| crystal | symmetry | system | functional | ionization energy [eV] | measured |
|---|---|---|---|---|---|
| Cd2SeTe | P3m1 | (11-20) surface, 6.7 Å film | PBEsol | 5.6 | - |
| Bi₂SeTe₂ | - | 2D sheet | rSCAN | 5.7 | - |
| Ga4AlP5 | I-4m2 | (100) surface, 3.9 Å film | PBE | 5.7 | - |
| (112̄0) delafossite AgInO₂ surface | R3̄m, #166 | d_slab = 8.2 Å | PBEsol | 5.1 | - |
| (112̄0) alpha-AlLiO₂ surface | - | d_slab = 4.2 Å | PBEsol | 5.3 | - |
| (0 0 1) rock salt SeSn surface | - | d_slab = 12.0 Å | RPBE | 4.2 | SeSn (orthorhombic (GeS-type, Pnma)): ionisation energy 4.92 eV ((100) face, XPS secondary cut-off) |
| cerussite (CO₃Pb) | Pnma, #62 | (0 1 0) slab, d_slab = 10.3 Å | PBE | 6.7 | - |
| zinc-blende GaP | F-43m | (110) surface, 13.6 Å film | r²SCAN | 5.5 | ionisation energy 6.01 eV ((110) face) |